Formula & Space group & Case & Method & Result & expt. \\
\hline
rhombohedral LiAgH$_2$ & R-3m & - & PW91 & electron effective mass 0.15 m_e & - \\
rhombohedral zinc carbonate & R-3c & at the lattice parameters of CdCO$_3$ & GLLB-SC & theoretical lowest direct bandgap 5.045 eV & - \\
SrMnO3 & I4/mcm & - & GGA-PBEsol & V/N 10.7 Å^3/atom & SrMnO3 (P63/mmc): volume = 11.64 Å³/atom (diffraction) \\
tetragonal WMoIrO$_9$ & P4mm & - & GGA-PBEsol & ΔE$_f$ -1.53 eV/atom & - \\